| compound | symmetry | case | functional | remark | result | experiment |
|---|---|---|---|---|---|---|
| trigonal Sc2NbC2N | P-3m1 | - | Meep, on r2SCAN | - | wire-grid extinction ratio at 248 nm 41.9 dB; wire-grid transmittance at 248 nm 41 % | - |
| Mn2Co4AlSi | R-3m | (01-18) surface | r²SCAN | - | work function 4.77 eV | - |
| CeVO3 | P21/m | - | r2SCAN+U | - | volume 12.0 Å³ per atom | CeVO3 (Pm-3m): volume = 11.86 Å³/atom (diffraction) |
| cubic Mg2PtAg | Fm-3m | - | r2SCAN+rVV10 | - | density 8.91 g/cm³; energy above competing phases -14 meV/atom; cohesive energy 3.79 eV/atom; states at Fermi level 0.30 per eV per atom | - |
| SrHfS2 | P63/mmc | (10-12) surface | r²SCAN | - | surface energy 0.74 J/m² | - |
| tetragonal barium tungstate | - | - | r2SCAN+U | - | volume 16.8 Å³ per atom | - |
| AlS | R-3m | - | HSE06+D3 | - | volume 20.9 Å³ per atom | - |
| monoclinic ScNb5C6 | C2/m | - | GGA-PBEsol | - | shear modulus 212 GPa; Young's modulus 514 GPa | - |
| NaPb4LaSe6 | I41/amd | (001) surface | r²SCAN | - | surface energy 0.28 J/m² | - |
| tetragonal K4Ga13GeSb4P5 | I-4 | no spin | r²SCAN | - | computed band gap 0.82 eV | - |
| FeAl3 | P42/mnm | - | r²SCAN | - | shear modulus 82 GPa; Young's modulus 201 GPa | FeAl3 (C2/m): Young's modulus = 136 GPa |
| trigonal HfTa3V6Si2 | P3m1 | - | GGA-PBEsol | - | volume 14.5 Å³ per atom | - |
| orthorhombic SrNbO3(001) surface | Imma | - | r²SCAN | - | surface energy 1.44 J/m² | - |
| rhombohedral RbBaTiTaO6 | R3m | - | r²SCAN | - | largest coupling of a longitudinal thickness vibration 55.4 %; largest longitudinal piezoelectric stress coefficient 7.49 C/m²; largest longitudinal piezoelectric voltage coefficient 135.3 mV m/N; hydrostatic piezoelectric coefficient 27.4 pC/N; least principal strain coefficient in a field along the polar axis 7.1 pC/N; largest coupling of a shear thickness vibration 97.2 % | - |
| monoclinic trifluorosulfonium tetrafluoroborate ((SF3)(BF4)) | P21/m | - | HSE06+D3 | - | volume 13.5 Å³ per atom | (SF3)(BF4) (Pnma): volume = 13.77 Å³/atom (diffraction) |
| monoclinic SbAsO4 | P21/m | - | HSE | - | computed least direct gap 4.91 eV; computed band gap with spin-orbit coupling 4.65 eV | - |
| monoclinic RbMn4O8 | Cm | - | r2SCANh | - | net magnetic moment 0.08 μB per atom | - |
| rhombohedral Ti2CN | R-3m | spin-orbit: if heavy | phonons alone in r2SCAN, at 300 K | - | phonon-limited resistivity at 300 K 12.91 μΩ cm; mean free path of electrons at 300 K in r2SCAN, with any correction for spin-orbit coupling 7.0 nm | - |
| triclinic Pd2Pt8As3Se5 | P1 | - | r²SCAN | - | formation energy -0.37 eV per atom | - |
| tetragonal Bi2GaS4 | P-4m2 | - | r²SCAN | - | contrast of the reflectance between polarisations at 555 nm 1 points | - |
| tetragonal Ag2BeGeTe4 | I-42m | - | HSE | - | net magnetic moment 0.00 μB per atom | - |
| monoclinic Ag4AsPSe6(010) surface | Cm | - | r²SCAN | - | ionization potential 5.51 eV | - |
| orthorhombic ordered Ge0.5Si0.5O2 | C2221 | - | r²SCAN | - | bulk modulus 19 GPa | - |
| Ca3LaIr | Pm-3m | - | r2SCAN, from the optical spectrum | - | plasma energy of the free electrons 2.33 eV | - |
| tetragonal UWO6 | P4 | - | r2SCAN+U | without LO-TO splitting | highest zone-center phonon frequency 936 cm⁻¹ | - |
| cubic In5SnO8 | F-43m | - | r2SCAN+rVV10 | - | width of the clear window above the lowest plasmon 0.38 eV; width of the hyperbolic range of photon energy 0.00 eV; chroma C* 24; lightness L* 59; redness a* -20; yellowness b* 12 | - |
| hexagonal Mn3Co3Ge2Si | P-62m | - | r²SCAN | - | largest atomic moment 3.50 μB; magnetisation 1.42 T; size of the spin polarisation at Fermi level 62 %; lead of parallel spins over the best other order 110 meV per magnetic atom | - |
| La2IrTe | R-3m | - | r²SCAN | - | bulk modulus 67 GPa | - |
| PbW2Re2O12 | Fmmm | - | r²SCAN | - | shear modulus 123 GPa; Young's modulus 315 GPa | - |
| monoclinic Cu3PdO3 | C2/c | - | r2SCAN+U | - | largest atomic moment 0.63 μB; magnetisation 0.00 T; lead of parallel spins over the best other order -14 meV per magnetic atom | - |
| orthorhombic Ac2AgSbSe5 | Pnma | - | r2SCAN+rVV10 | - | volume 27.4 Å³ per atom | - |
| tetragonal ordered In0.5Ga0.5N | I-42d | temperature: 300, bands: hse06, carriers: holes, doping: 19 | AMSET without the carriers' screening of phonons (r2SCAN's bands fitted to HSE06's, with spin-orbit coupling) | - | rate at which polar phonons scatter holes in the pure crystal at 300 K 13.7 per ps; Seebeck coefficient with 10¹⁹ holes per cm³ at 300 K by AMSET 365 μV/K | - |